* rock-salt AgBr: PW91 calculated E_gap 0.67 eV [expt.: band gap 2.5 eV (powder, UV-vis diffuse reflectance)]